| crystal | symmetry | case | functional | remark | result | measured |
|---|---|---|---|---|---|---|
| Ni | Fm-3m | -2.25% uniaxial strain along [110] | DFT (PBEsol) | - | density of states within about 0.2 eV of the Fermi level 1.607 states/eV per atom; mean Fermi velocity 2.936 10⁵ m/s; spin polarisation near the Fermi level -79.08 %; largest spin moment on one atom 0.687 μB; energy relative to the unstrained cell 5.589 meV/atom; uniaxial stress, positive in tension -7.734 GPa | unstrained Ni (Fm-3m): ordered moment 0.62 μB (for Ni, neutron scattering) |
| CdRh₂Sn | Fm3̄m | lattice parameters set to Rh₂CuSn values | DFT (PBE) | - | density of states within about 0.2 eV of the Fermi level 0.542 states/eV per atom; mean Fermi velocity 3.984 10⁵ m/s | - |
| AgCuAl3 | Cm | +2.4% uniaxial strain along [100] | SCAN | - | density of states within about 0.2 eV of the Fermi level 0.317 states/eV per atom | - |
| AgLi₂Pd | Fm3̄m | - | DFT (PBE) | - | density of states within about 0.2 eV of the Fermi level 0.220 states/eV per atom | - |
| O₃RuSb | R3c | - | DFT (PBEsol) | - | density of states within about 0.2 eV of the Fermi level 0.461 states/eV per atom | - |
| BiFeS₃ | R3m | - | DFT (PBEsol) | - | density of states within about 0.2 eV of the Fermi level 0.724 states/eV per atom; spin polarisation near the Fermi level -54.99 %; largest spin moment on one atom 2.266 μB | - |
| ordered Si₂.₅Ge₀.₅C₂ | R3m | - | DFT (PBE) | doubtful | density of states within about 0.2 eV of the Fermi level 0.150 states/eV per atom | - |
| N₃Ta₅W | Cm | biaxially strained by -3% in the (100) plane, cell otherwise fixed | DFT (PBE) | - | density of states within about 0.2 eV of the Fermi level 0.417 states/eV per atom; energy relative to the unstrained cell 57.47 meV/atom; mean in-plane stress, positive in tension -24.18 GPa | - |
| Mo₂Ru | Fm3̄m | 3 GPa | DFT (PBE) | - | density of states within about 0.2 eV of the Fermi level 1.075 states/eV per atom; mean Fermi velocity 4.435 10⁵ m/s | - |
| CdTm | Pm3̄m | - | PBE+D3+U | doubtful: the average over energy may be far from the value at the Fermi level itself, and can even change the other way | density of states within about 0.2 eV of the Fermi level 3.974 states/eV per atom; mean Fermi velocity 1.012 10⁵ m/s; spin polarisation near the Fermi level -85.34 % | - |
| Bi₂FeO₆Ru | R3 | - | DFT (PBE) | - | density of states within about 0.2 eV of the Fermi level 0.620 states/eV per atom; spin polarisation near the Fermi level 35.16 %; largest spin moment on one atom 3.443 μB | - |
| ReSeTe | P6₃mc | lattice parameters set to WSeTe values | r2SCAN meta-GGA | - | density of states within about 0.2 eV of the Fermi level 0.916 states/eV per atom | - |
| AlInNSb | P3m1 | +1% strain applied along the [0001] axis | DFT (PBE) | - | density of states within about 0.2 eV of the Fermi level 0.233 states/eV per atom; energy relative to the unstrained cell 0.765 meV/atom; uniaxial stress, positive in tension 1.093 GPa | - |
| Nb2CuAl | Pmmm | - | rev-vdW-DF2 | - | density of states within about 0.2 eV of the Fermi level 0.665 states/eV per atom; mean Fermi velocity 3.830 10⁵ m/s | - |
| Ta2W2Mo | I4mm | - | LAK | - | density of states within about 0.2 eV of the Fermi level 0.500 states/eV per atom | - |
| TaSiGe2 | P-4m2 | - | DFT (PBEsol) | - | density of states within about 0.2 eV of the Fermi level 0.769 states/eV per atom; mean Fermi velocity 3.459 10⁵ m/s | - |
| Ba₂S₆TiV | P3̄m1 | +1.5% axial strain along [112̄0] at fixed cross-section | DFT (PBEsol) | doubtful | density of states within about 0.2 eV of the Fermi level 0.341 states/eV per atom | - |
| hafnium ditelluride (HfTe₂) | P3̄m1 | -4.5% axial strain along [11̄00] at fixed cross-section | LDA+SOC | - | density of states within about 0.2 eV of the Fermi level 0.355 states/eV per atom; mean Fermi velocity 5.330 10⁵ m/s | - |
| divanadium pentasulfide (V₂S₅) | Cmmm | 0.5 GPa | DFT-LDA | doubtful | density of states within about 0.2 eV of the Fermi level 0.727 states/eV per atom; spin polarisation near the Fermi level 0.88 % | - |
| OZr₃ | P6₃22 | - | DFT (PBE) | doubtful: the average over energy may be far from the value at the Fermi level itself, and can even change the other way | density of states within about 0.2 eV of the Fermi level 0.694 states/eV per atom | - |
| TiVO4 | - | sheet | DFT (PBEsol) | - | density of states within about 0.2 eV of the Fermi level 0.566 states/eV per atom; spin polarisation near the Fermi level 99.89 % | - |
| CoNi₂PtSi₄ | Pm | +2% strain applied along the [001] axis | r2SCAN meta-GGA | - | density of states within about 0.2 eV of the Fermi level 0.266 states/eV per atom; energy relative to the unstrained cell 3.238 meV/atom; uniaxial stress, positive in tension 4.042 GPa | - |
| B₃GaN₃Sb | Pmm2 | - | r2SCAN+rVV10 | - | density of states within about 0.2 eV of the Fermi level 0.125 states/eV per atom | - |
| cubic niobium mononitride | - | - | DFT (PBE) | - | density of states within about 0.2 eV of the Fermi level 0.491 states/eV per atom; mean Fermi velocity 8.010 10⁵ m/s; shear modulus (Hill average) 123.0 GPa; Young's modulus (Hill average) 325.5 GPa; elastic constant C11 641.6 GPa; elastic constant C12 139.6 GPa | shear modulus 165 GPa (Voigt average of elastic constants measured by neutron scattering), Young's modulus 360 GPa (cubic, 298 K), C11 608 GPa (295 K, neutron scattering), C12 134 GPa (295 K, neutron scattering) |
| BaO₄VZn | I4mm | 5 GPa | rev-vdW-DF2 | - | density of states within about 0.2 eV of the Fermi level 0.374 states/eV per atom | - |
| B₄Co₂NiPt | Pm | under biaxial strain of -1% in the (100) plane | r2SCAN meta-GGA | - | density of states within about 0.2 eV of the Fermi level 0.486 states/eV per atom; energy relative to the unstrained cell 2.050 meV/atom; mean in-plane stress, positive in tension -3.781 GPa | - |
| CaGe₄HfRu₄ | C2/m | shear strain of +1.2% between the [001] and [010] directions | DFT (PBEsol) | - | density of states within about 0.2 eV of the Fermi level 0.536 states/eV per atom | - |
| TaMo | Pm-3m | - | DFT-LDA | - | density of states within about 0.2 eV of the Fermi level 0.612 states/eV per atom; mean Fermi velocity 7.775 10⁵ m/s | - |
| copper (Cu) | - | - | DFT (PBEsol) | - | density of states within about 0.2 eV of the Fermi level 0.296 states/eV per atom; mean Fermi velocity 10.98 10⁵ m/s; shear modulus (Hill average) 58.97 GPa; Young's modulus (Hill average) 158.2 GPa; elastic constant C11 206.2 GPa; elastic constant C12 146.2 GPa | shear modulus 48 GPa (fcc), Young's modulus 130 GPa (fcc), C11 168.4 GPa (single crystal, 300 K, adiabatic), C12 122 GPa (cubic, single crystal, 298 K, adiabatic) |
| Cd₃GaN | Pm3̄m | lattice parameters set to Zn₃GaN values | r2SCAN+SOC | - | density of states within about 0.2 eV of the Fermi level 0.382 states/eV per atom | - |
| GeHfN₂ | P4/mmm | - | DFT (PBEsol) | - | density of states within about 0.2 eV of the Fermi level 0.366 states/eV per atom; mean Fermi velocity 7.265 10⁵ m/s | - |
| α-Sn | Fd-3m | at 3 GPa | WC | - | density of states within about 0.2 eV of the Fermi level 0.044 states/eV per atom | - |